Lattice constant a: calculated and measured

YCo9Si4 (I4/mcm)
- calculated, PBE: 7.694 Å
- lab: 7.754 Å (single crystal, 295 K, single-crystal X-ray diffraction)

ThCuAsO (P4/nmm)
- calculated, r²SCAN: 3.964 Å
- lab: 3.961 Å

tetragonal LiH2N
- calculated, r²SCAN: 4.912 Å
- calculated, PBEsol: 4.904 Å
- lab: 5.016 Å (tetragonal)
- lab: 5.01 Å (tetragonal)
- lab: 5.034 Å (tetragonal)
- lab: 5.043 Å (diffraction)

Heusler NbCo2Al
- calculated, r²SCAN: 5.935 Å
- calculated, PBEsol: 5.89 Å
- lab: 5.935 Å
- lab: 5.946 Å (L2_1 (Heusler))
- lab: 5.94 Å

C15 YIr2
- calculated, LDA: 7.444 Å
- calculated, PBE0: 7.517 Å
- calculated, r2SCANh: 7.521 Å
- calculated, HSE06: 7.514 Å
- calculated, LAK: 7.608 Å
- calculated, BLYP: 7.692 Å
- calculated, r²SCAN: 7.544 Å
- calculated, r2SCAN+D3: 7.509 Å
- lab: 7.5 Å (diffraction)
- lab: 7.524 Å (C15 Cu2Mg type)

xenotime YPO4 (I41/amd)
- calculated, HSE06: 6.91 Å
- calculated, PBE0: 6.91 Å
- calculated, r2SCAN+rVV10: 6.876 Å
- calculated, PBE: 6.975 Å
- calculated, r2SCAN0: 6.871 Å
- calculated, r²SCAN: 6.903 Å
- calculated, BLYP: 7.026 Å
- calculated, PBEsol: 6.883 Å
- lab: 6.895 Å (diffraction)
- lab: 6.885 Å

PrNi5Sn (P63/mmc)
- calculated, PBE: 4.93 Å
- lab: 4.911 Å (76 K, neutron powder diffraction)

Cs2ZrCl6 (Fm-3m)
- calculated, PBEsol: 10.41 Å
- calculated, HSE06: 10.66 Å
- calculated, r²SCAN: 10.48 Å
- calculated, PBE: 10.77 Å
- lab: 10.43 Å (K2PtCl6 type (J1_1))
- lab: 10.407 Å (295 K, XRD)
- lab: 10.41 Å (J1_1 (K2PtCl6 type))

ZrSe2 (P-3m1)
- calculated, PBE+D3(BJ): 3.737 Å
- lab: 3.79 Å (CdI2 type)
- lab: 3.8 Å (CdI2 type)

Suzuki-type Li6MgBr8 (Fm-3m)
- calculated, PBEsol: 10.84 Å
- lab: 10.98 Å (single crystal, single-crystal X-ray diffraction)

Zr2TlN (P63/mmc)
- calculated, r²SCAN: 3.317 Å
- lab: 3.3 Å (MAX phase)

CeH2P2O6 (P-3m1)
- calculated, r2SCAN+D3(BJ): 5.745 Å
- lab: 5.686 Å (293 K, diffraction)